As measured, Li2WO4 (C2/c) has a volume of 10.36 Å³/atom (diffraction). DFT-HSE06 gives Li2WO4-IV [C2/c] a V/N of 10.1 Å³/atom.
DFT-r2SCAN gives Eu<sub>6</sub>TeO<sub>12</sub> [R-3] a largest local moment of 5.95 μ_B and a magnetisation μ<sub>0M</sub> of 1.54 T.
DFT-PBE gives Gd<sub>2</sub>MnO<sub>6</sub> [I-42m] a V/N of 14.3 Å³/atom.
DFT-r2SCAN predicts that Hf<sub>2</sub>TiCo<sub>4</sub>Sn [I4/mmm] has a V/N of 15.0 Å³/atom.